[PBEsol] WZ gallium arsenide, (10-10) surface plane, t_film = 13.8 Å: electron affinity = 4.02 eV; vs measured: GaAs (cubic, F-43m): electron affinity 4.07 eV
[LDA] Fe2Co5 (C2/m), (100) surface, 3.9 Å film: net magnetization = 2.05 μB per atom
[PBEsol] NiAs-type palladium antimonide: average volume per atom = 20.2 Å³ per atom; vs measured: volume 20.10 Å³/atom (diffraction)
[PBE] Ta2PdTe3Se3, 2D sheet: nearest-neighbor distance averaged over all atoms = 2.613 Å, vertical height h between the lowest and highest atoms = 4.023 Å, lattice parameter a = 3.498 Å, lattice constant b = 19.70 Å, average distance d_avg from Te to the 3 nearest atoms = 2.775 Å
[PBE] Nb2CAs MAX phase (P63/mmc), B substituting for C, 12.5% B: density of states within about 0.4 eV of the Fermi energy = 0.334 states/eV per atom
[PBEsol] orthorhombic iron diantimonide (Pnnm, No. 58), (010) surface plane, t_film = 16.1 Å (remark: doubtful): electron work function = 4.69 eV
[PBE] vacancy-ordered double perovskite cesium hexachloroplumbate(IV) (Fm-3m, No. 225), Sb_Pb, substitution level 1/4: lattice parameter a = 10.79 Å, change in average atomic volume = -0.936 %
[PBE] trigonal ZnCdSSe (P3m1, No. 156), (11-20) surface plane, t_film = 6.1 Å: E_vac − E_VBM = 5.95 eV